Calculated properties

Q: What does PET-OMat-S (machine-learned potential) give for Ga5AlP4As2 [P3m1]?
A: The lowest optical phonon at the zone centre (negative if imaginary) is 39.57 cm⁻¹.

Task: estimate the SevenNet-0 (machine-learned potential) result for NaBaHfBiO6 [P4/nmm].
Answer: highest zone-centre vibration of the computed cell 753.7 cm⁻¹ and energy relative to the F-43m order -1.392 meV/atom

In the lab, AgI (wurtzite, P63mc) shows a band gap of 2.8 eV (300 K).
Q: What does vdW-DF give for tetragonal AgI [P4/nmm]?
A: The calculated smallest direct gap is 1.621 eV.

Q: What does DFT (PBE) give for δ-MoN [P63mc] (+1.5% biaxial strain in the (0001) plane)?
A: The density of states within about 0.4 eV of the Fermi level is 0.395 states/eV per atom, the energy relative to the unstrained cell is 7.735 meV/atom and the mean in-plane stress, positive in tension is 8.324 GPa.

Q: What does DFT (PBEsol) give for InAl5N5Sb [P3m1] (+2% (0001) biaxial strain, out-of-plane dimension fixed)?
A: The mean distance to the nearest neighbour is 1.992 Å, the shortest distance from Sb to its first shell of neighbours is 2.891 Å and the longest distance from Sb to its first shell of neighbours is 3.535 Å.

Task: estimate the DFT (PBE) result for zinc-blende TiC [F-43m] (remark: without LO-TO splitting).
Answer: highest zone-center phonon 546 cm-1

Q: What does r²SCAN+SOC give for alpha-cesium tin triiodide [Pm-3m] (ε = +1.6% along [001], all other strain components zero)?
A: The calculated smallest direct gap is 0.180 eV.

Q: What does DFT (PBEsol) give for LaFeSi [P4/nmm] (uniaxially strained by +1% along [110])?
A: The lowest optical phonon at the zone centre (negative if imaginary) is 95.76 cm⁻¹.

Task: estimate the SevenNet-l3i5 (machine-learned potential) result for L12 MnZn3 [Pm-3m] (remark: not the ground state).
Answer: shear modulus (Hill average) 24.90 GPa, Young's modulus (Hill average) 69.02 GPa, elastic constant C11 115.1 GPa, elastic constant C12 93.42 GPa, elastic constant C44 43.04 GPa and Poisson's ratio (Hill average) 0.386

Task: estimate the LAK result for Ag3Bi [Pm-3m] (remark: doubtful: differences from other cells or methods may come from unequal k-meshes, smearings or other settings).
Answer: lowest optical phonon at the zone centre (negative if imaginary) 58.05 cm⁻¹

Task: estimate the PW91 result for ordered W0.5Mo0.5 [P2/m] (ε_biax = +3% in the (001) plane).
Answer: density of states within about 0.2 eV of the Fermi level 0.562 states/eV per atom

Q: What does PW91 give for EuIn2Si2 [P4mm] (uniaxially strained by +2.4% along [001])?
A: The magnetic moment is 1.40 μB/atom.

Experimentally, unstrained Se (P3221) has a volume of 27.10 Å³/atom (diffraction).
Task: estimate the PET-OMAD-S+D3(BJ) (machine-learned potential) result for trigonal Se [P3221] (-1.5% uniaxial strain along [1-100]).
Answer: volume 22.2 Å³/atom

When PtTe2 (P-3m1) is measured, the volume is 24.43 Å³/atom (diffraction).
Q: What does DFT (LDA) give for platinum ditelluride [P-3m1]?
A: The volume is 23.7 Å³/atom.

Task: estimate the DFT (PBE) result for TiWAl6 [P4/mmm].
Answer: volume 15.4 Å³/atom

Q: What does MACE-MPA-0 (machine-learned potential) give for Rb3NbO8 [I-42m]?
A: The formation energy is -1.54 eV/atom.

Task: estimate the hybrid DFT (HSE06) result for YIn2N3 [P-3m1].
Answer: calculated smallest direct gap 1.747 eV

Task: estimate the MACE-MPA-0 (machine-learned potential) result for HfVZr2S8 [C2/m].
Answer: shear modulus (Hill average) 21.30 GPa, Young's modulus (Hill average) 54.29 GPa, Poisson's ratio (Hill average) 0.275, longitudinal speed of sound in a polycrystal 4.072 km/s, transverse speed of sound in a polycrystal 2.270 km/s and elastic Debye temperature 267.1 K

Q: What does CHGNet 0.3.0 (machine-learned potential) give for GST-225 [Cm] (ε_biax = +3% in the (001) plane)?
A: The energy relative to the unstrained cell is 3.944 meV/atom and the mean in-plane stress, positive in tension is 0.574 GPa.

Experiment gives YPO4 (I41/amd) a density of 4.307 g/cm³ (xenotime, 298 K) and a = 6.885, c = 5.982 Å.
Q: What does DFT (PBE) give for tetragonal yttrium orthophosphate?
A: The density is 4.156 g/cm³, the mean distance to the nearest neighbour is 1.685 Å, the lattice constant a is 6.965 Å, the lattice constant c is 6.057 Å and the mean distance from the P site to its 4 nearest neighbours is 1.555 Å.

In experiments on unstrained PdS2 (Pbca), the band gap is 0.8 eV (powder, upper end of quoted experimental range 0.7-0.8 eV).
Task: estimate the PBE+D3(BJ) result for PdS2 [Pbca] (-3% uniaxial strain along [001]).
Answer: calculated band gap 0.00 eV

Task: estimate the DFT (PBEsol) result for In4BP3As2 [R3m].
Answer: volume 23.7 Å³/atom

Q: What does DFT (PBEsol) give for CsCrP2Se7 [C2]?
A: The largest spin moment on one atom is 2.868 μB.

Task: estimate the PBE+D3(BJ) result for NbWSe4 [C2/m] (-1% biaxial strain in the (100) plane).
Answer: energy relative to the unstrained cell 2.968 meV/atom and mean in-plane stress, positive in tension -2.216 GPa